Computed values

(0001)-oriented h-magnesium oxide surface (space group P6₃/mmc), 12.7-Å-thick slab | PBE | calculated energy band gap 3.3 eV [experimental value: bulk MgO (rock-salt, Fm-3m): band gap = 7.8 eV (approximate)]
Pt2Mo-type VNi2 (space group Immm), (010) surface, 8.8 Å film | PBEsol | density of states N(E) averaged over approximately EF ± 0.2 eV 1.261 states/eV per atom
silica, (100) film, ≈8 Å thick, O → S substitution at the outermost O sites | PBE | conduction band minimum below the vacuum level 3.7 eV
AgBiSCl2 (space group Cmcm), (100) surface, 6.0 Å film | PBE | ionization energy 6.1 eV
ScHf₂Nb intermetallic (space group Pmm2), Na replacing Hf (next to 6 Hf, 2 Nb and 4 Sc), 25% Na substitution | PBE | lattice parameter a 3.157 Å | b lattice parameter 4.931 Å | lattice constant c 5.603 Å | average nearest-neighbor distance at the 12-coordinate dopant site 3.154 Å | relative change in mean atomic volume 1.165 %
ordered W₀.₅Mo₀.₅ (space group C2/m) | r2SCAN+SOC | density of states N(E) averaged over approximately EF ± 0.4 eV 0.506 states/eV per atom
Hf₂ZrS₄Se₂ (space group C2/m), neutral Se antisite on the Hf site, 27-atom supercell, referenced to the pure elements | PBE+D3(BJ) | formation energy E_f 5.2 eV
TaNbP2 (space group Pmm2) | PET-OMAD-S (machine-learned potential) | volume 16 Å³ per atom
ordered Ba₁.₇₅Sr₀.₂₅ZnS₃ (space group Pm) | PET-MAD-S 1.6+D3(BJ) (machine-learned potential) | GH 28.82 GPa | Hill-averaged Young's modulus 71.88 GPa | maximum zone-centre vibrational frequency of the computational cell 331.4 cm^-1 | ΔH_mix relative to Sr₂ZnS₃ (Pnma) and Ba₂ZnS₃ (Pnma) -0.339 meV/atom | Poisson's ratio from the Hill-averaged bulk and shear moduli 0.247 | longitudinal sound speed in the polycrystalline material 4.354 km/s
Cd8Zn4SeS7Te4 (space group P1) | PBEsol | electron effective mass 0.10 m0
(010)-oriented InAl₂As₂Sb surface (space group Imm2), 8.5-Å-thick slab | PET-OMat-S+D3(BJ) (machine-learned potential) | surface energy 0.7 J/m²
NiAl₇ intermetallic (space group P-1), neutral Al antisite on the Ni site, Ni-rich environment, 32 atoms per supercell | MACE-MPA-0 (machine-learned potential) | formation energy E_f 1.0 eV
PtPdSe3S (space group P21) | rev-vdW-DF2 | lattice parameter a 5.815 Å | b lattice parameter 5.679 Å | lattice constant c 7.892 Å | ρ 7.272 g/cm³ | mean nearest-neighbour (NN) spacing 2.378 Å | lattice angle β of the conventional cell 91.21 °
anatase-type zirconia (space group I4₁/amd), La replacing Zr, substituted fraction x = 1/18 | MACE-MPA-0 (machine-learned potential) | substitution energy 1.3 eV
InGaAl2N4 (space group P1) | r2SCANh | calculated energy band gap 3.0 eV
TiO2 (space group P6422), F substituting for O, 16.7% F | SCAN | total spin magnetic moment of the cell 1 μ_B | maximum local spin moment 0.450 μ_B
LiAlS2 (space group P3m1), (11-20) surface, 7.5 Å film | PBEsol+D3 (remark: doubtful: it includes the strain energy of another functional's geometry) | surface energy 0.6 J/m²
H2CoO2 (space group P-3m1), sheet, 2 layers | rev-vdW-DF2 (remark: doubtful: the average over energy may be far from the value at the Fermi level itself, and can even change the other way) | density of states N(E) averaged over approximately EF ± 0.2 eV 0.883 states/eV per atom
lanthanum yttrium oxide (space group P3m1), neutral Y vacancy, 30-atom supercell, referenced to the pure elements | PBEsol | formation energy E_f 13.3 eV
selenium monosulfide (space group P4/mmm) | rev-vdW-DF2 (remark: doubtful: the cell and its end members may not have kept one structure) | mixing energy relative to Se and S in the Pm-3m structure 8.658 meV/atom
AlBSb₂ (space group R3m), Ga replacing Al, substituted fraction x = 1/7 | PBEsol | density of states N(E) averaged over approximately EF ± 0.4 eV 0.095 states/eV per atom
(110)-oriented ordered Hf₀.₅Zr₀.₅N surface (space group P4/mmm), 6.8-Å-thick slab | PBEsol | surface energy 1.6 J/m²
hafnium tetrachloride (space group P2/c) | PBE+D3(BJ) | volume 27 Å³ per atom [experimental value: volume = 27.35 Å³/atom (diffraction)]
NiSO (space group R3m), sheet, 1 monolayer | PBE+D2 (remark: doubtful) | conduction band minimum below the vacuum level 5.2 eV